DFT results

compound, space group, system, experimental value, method, remark, result
TaNbSiGe, Pmm2, -, -, DFT-PBEsol, -, volume 16.1 Å³ per atom
hcp zinc metal, -, +1% axial strain in the [0001] direction, -, DFT-r2SCAN, doubtful, energy relative to the unstrained cell 0.613 meV/atom
SnSi9, I-4m2, -1% axial strain in the [001] direction, -, PBE0, -, theoretical band gap 1.44 eV
YSc2Ga3N6, P3m1, on the lattice of YSc2In3N6, -, DFT-PBEsol, -, mean distance to the nearest neighbour 2.260 Å; mean distance from the Ga site to its 6 nearest neighbours 2.283 Å
Ge3SiO8, P2/m, "uniaxially strained by +1.6% along [001], zero transverse strain", -, DFT-PBE, -, "energy relative to the unstrained cell 1.785 meV/atom; uniaxial stress, positive in tension 4.373 GPa"
CoNi2Si6, Immm, "biaxially strained by -1.5% in the (001) plane, cell otherwise fixed", -, DFT-PBEsol, -, theoretical band gap 0.00 eV
NbCoPb, F-43m, ε_biax = +3% in the (110) plane, -, DFT-PBE, -, "energy relative to the unstrained cell 19.43 meV/atom; mean in-plane stress, positive in tension 5.230 GPa"
Zr5Al2C3, R-3m, -, -, PET-MAD-S 1.6 (machine-learned potential), -, bulk modulus 128 GPa
ZrTa2Nb3N6, Cm, -1.5% axial strain in the [001] direction, -, DFT-PBEsol, -, volume 10.6 Å³ per atom
Ti3VSi8, C222, -2% biaxial strain in the (001) plane, -, DFT (LDA), -, density of states within about 0.4 eV of the Fermi level 0.282 states/eV per atom
In3AlO6, R3, +3.6% shear strain between [1-100] and [0001], -, DFT-PBE, doubtful, hole mass (harmonic mean over directions) 2.631 m_e
Co2CuNi, Cmmm, -, -, DFT-PBEsol, -, density 9.386 g/cm³; mean distance to the nearest neighbour 2.427 Å; lattice constant a 4.857 Å; lattice constant b 7.207 Å; lattice constant c 2.427 Å; mean distance from the Cu site to its 12 nearest neighbours 2.468 Å
beta-indium(II) selenide, P63/mmc, external pressure of 2 GPa, "InSe (P63/mmc) at ambient pressure: highest zone-centre phonon 226.7 cm⁻¹ (single crystal, Raman)", PBE+D3(BJ), without LO-TO splitting, highest zone-center phonon frequency 235 cm⁻¹
NaFeMnO4, Imma, -, -, LAK, -, largest spin moment on one atom 4.117 μB
Si2GeN4, P21/m, "+2% uniaxial strain along [010], other dimensions held", -, DFT-PBE, -, mean electron effective mass 0.43 electron masses
Pb3ZrTi2O9, Pm, -, -, DFT-PBEsol, -, shear modulus (Hill average) 35.84 GPa; Young's modulus (Hill average) 95.16 GPa
ScInAlN3, P3m1, -, -, AM05, doubtful, hole mass (harmonic mean over directions) 0.702 m_e
α-trigermanium tetranitride, -, -, -, TPSS, -, theoretical band gap 2.01 eV
Ga4Se3S, P3m1, -, -, PBE+D3(BJ), -, volume 24.0 Å³ per atom
cubic rubidium triiodoplumbate, -, -, -, MS2, -, bulk modulus 17 GPa
strontium titanium trioxide, R3m, -, "SrTiO3 (cubic perovskite, Pm-3m): band gap 3.2 eV", DFT-PBE, -, theoretical band gap 1.98 eV
germanium(IV) oxide, R32, -, "GeO2 (rutile, P42/mnm): band gap 4.68 eV", DFT-PBE, -, theoretical band gap 3.14 eV
pyrite-type PtBi2, Pa-3, -, -, DFT-PBEsol, doubtful: it includes the strain energy of another functional's geometry, energy relative to the P31m structure -24.65 meV/atom
Ag3In2Sn, P4/mmm, +2.25% axial strain in the [100] direction, -, DFT-PBEsol, -, "density of states within about 0.2 eV of the Fermi level 0.372 states/eV per atom; uniaxial stress, positive in tension 0.850 GPa"